Calculated properties

Task: estimate the DFT (LDA) result for TiScN₂ (space group #123) (at p = 5 GPa).
Answer: volume 9.7 Å³/atom

In experiments on Sr (Fm-3m), the volume is 56.32 Å³/atom (diffraction).
Task: estimate the DFT (PBE) result for hcp Sr.
Answer: volume 55.2 Å³/atom

Measurements on SrSe (Fm-3m) find a volume of 30.23 Å³/atom (diffraction).
Task: estimate the SCAN result for NaCl-type SrSe.
Answer: volume 30.8 Å³/atom

Task: estimate the SevenNet-0 (machine-learned potential) result for GeSiCSn (space group #156) (at p = 8 GPa) (remark: doubtful: it relaxed to a cell whose proportions differ from the given one's by over 8%).
Answer: volume 16.9 Å³/atom